1. Hf2RhZn in Fm-3m: DFT (LDA) density of electronic states g(E) within roughly 0.2 eV on either side of the Fermi level 0.872 states/eV per atom, mean Fermi velocity ⟨v_F⟩ 3.800 10⁵ m/s
2. vanadium aluminum carbide MAX phase, -3% uniaxial strain along [11-20]: DFT (r2SCAN) c-axis lattice parameter 13.22 Å, volumetric mass density 5.032 g/cc, average nearest-neighbor distance ⟨d_NN⟩ 2.175 Å, minimum first-shell distance around C 1.993 Å, d_max from C to its first coordination shell 2.017 Å, average transverse strain 0.656 % [observed: unstrained V2AlC (P63/mmc): a = 2.91, c = 13.14 Å (powder, XRD), density = 4.87 g/cm³ (theoretical density from lattice parameters)]
3. TiN2O6F2 in P-3: rVV10 elastic stiffness constant C33 25.57 GPa, elastic stiffness constant C44 26.80 GPa, ν (Hill average) 0.153
4. Ga3AlP2As2 in P3m1, +2.4% uniaxial strain along [1-100], other dimensions held: DFT-PBEsol wavenumber of the lowest-lying optical phonon at the Brillouin zone centre (negative if imaginary) 49.47 cm-1
5. ZrGeS3Se in Cmc2_1: rVV10 formation enthalpy -0.95 eV per atom
6. Ga2AlN3 in P3m1, +2% uniaxial strain along [0001]: PET-MAD-S 1.6+D3(BJ) (machine-learned potential) V/N 11.1 Å3/atom
7. ScCu2Zn in Fm-3m: TM formation enthalpy -0.22 eV per atom
8. BaSr2CaO4 in Cmmm, -1.6% biaxial strain in the (001) plane: DFT (LDA) V/N 16.1 Å3/atom
9. Cd2PbS2Se in P1: DFT (r2SCAN) hole conductivity effective mass (directional harmonic mean) 0.441 m₀
10. Mo2Pb3Sb in Fmm2, on the lattice of Mo2Sn3Sb: PET-OMat-S (machine-learned potential) (remark: without LO-TO splitting) maximum zone-center phonon frequency (no LO-TO splitting) 216 cm-1
11. B19 WIr in Pmma: rVV10 V/N 15.6 Å3/atom [observed: volume = 14.78 Å³/atom (diffraction)]
12. PdNiGe in P4/nmm: DFT (r2SCAN) length of lattice vector a 3.610 Å, c-axis lattice parameter 6.214 Å, volumetric mass density 9.752 g/cc, average nearest-neighbor distance ⟨d_NN⟩ 2.391 Å, minimum first-shell distance around Pd 2.459 Å, d_max from Pd to its first coordination shell 3.088 Å [observed: a = 3.595, c = 6.272 Å (PbFCl type, X-ray diffraction), density = 9.74 g/cm³ (PbFCl type, X-ray density, X-ray diffraction)]
13. B3NP2 in Imm2, +3.6% uniaxial strain along [001], other dimensions held: DFT-PBEsol computed smallest valence-to-conduction band gap at the same k-point 0.966 eV
14. RbAuSeSO8 in P1: DFT (r2SCAN) hole conductivity effective mass (directional harmonic mean) 2.737 m₀, max. Γ phonon freq. (computed cell) 1298 cm-1, excess enthalpy over a mechanical mixture of P-1 RbAuS2O8 and P-1 RbAuSe2O8 1.696 meV/atom
15. RbTaSCl4 in C2: rVV10 B_0 16 GPa
16. CsPbSb in P6_3mc: LDA (VWN) effective mass of electrons 0.25 m₀
17. antiperovskite tetramanganese nitride, +0.5% uniaxial strain along [001]: r2SCAN+rVV10 density of electronic states g(E) within roughly 0.2 eV on either side of the Fermi level 0.854 states/eV per atom, DOS spin polarization near E_F -63.44 %, largest local magnetic moment (spin contribution) 3.891 μ_B, energy difference ΔE with respect to the unstrained lattice 0.110 meV/atom, uniaxial stress (+ tensile, − compressive) 0.555 GPa [observed: unstrained Mn4N (Pm-3m): ordered moment = 3.9 μB (for Mn, corner Mn site)]
18. CaMoAsO6 in P312: DFT-PBEsol density of electronic states g(E) within roughly 0.2 eV on either side of the Fermi level 0.389 states/eV per atom, DOS spin polarization near E_F 1.98 %, largest local magnetic moment (spin contribution) 0.107 μ_B
19. Fe2Pt3Co in C2/m: hybrid DFT (HSE06) net spin moment 1.75 μB/atom
20. Mg2In in P-62m: vdW-DF2 (remark: doubtful) density of electronic states g(E) within roughly 0.2 eV on either side of the Fermi level 0.401 states/eV per atom
21. NbS (niobium monosulfide) in Cm: hybrid DFT (HSE06) computed energy gap 0.00 eV
22. Al4Ga in I4/m: TPSS density of electronic states g(E) within roughly 0.2 eV on either side of the Fermi level 0.393 states/eV per atom
23. Ti6GaSi in Pm-3: PET-OMat-S (machine-learned potential) longitudinal sound velocity v_l (polycrystalline) 6.081 km/s, v_t (polycrystal) 3.255 km/s, elastic Debye temperature θ_D 430.1 K
24. Y4LaAl5 in P4/mmm: PET-OMat-S (machine-learned potential) wavenumber of the lowest-lying optical phonon at the Brillouin zone centre (negative if imaginary) 62.52 cm-1
25. Ca2Rh3Ni in R-3m, +2% uniaxial strain along [1-100], other dimensions held: DFT (r2SCAN) average nearest-neighbor distance ⟨d_NN⟩ 2.730 Å, minimum first-shell distance around Rh 2.586 Å, d_max from Rh to its first coordination shell 2.694 Å
26. orthorhombic SiS2 in Ibam, -1% uniaxial strain along [100]: r2SCAN+D3(BJ) (remark: without LO-TO splitting) maximum zone-center phonon frequency (no LO-TO splitting) 626 cm-1 [observed: unstrained SiS2 (bulk chain structure of edge-sharing tetrahedra, Ibam): highest zone-centre phonon = 630 cm⁻¹ (Raman)]
27. CsCl3 in R-3m: r2SCAN0 computed energy gap 4.98 eV
28. BaSrY2Se6 in Cm: HSE12+SOC computed smallest valence-to-conduction band gap at the same k-point 3.277 eV
29. Sc2InAlN4 in Cmmm: TM hole conductivity effective mass (directional harmonic mean) 0.300 m₀
30. Ca3Ag2 in Immm: DFT-PBEsol longitudinal sound velocity v_l (polycrystalline) 3.612 km/s, v_t (polycrystal) 1.843 km/s, elastic Debye temperature θ_D 202.5 K
31. wolframite-type indium niobate, +3% shear strain between [100] and [010]: CAM-B3LYP computed energy gap 8.07 eV
32. BaSrNi4 in Immm: DFT (LDA) (remark: doubtful: the average over energy may be far from the value at the Fermi level itself, and can even change the other way) density of electronic states g(E) within roughly 0.2 eV on either side of the Fermi level 1.389 states/eV per atom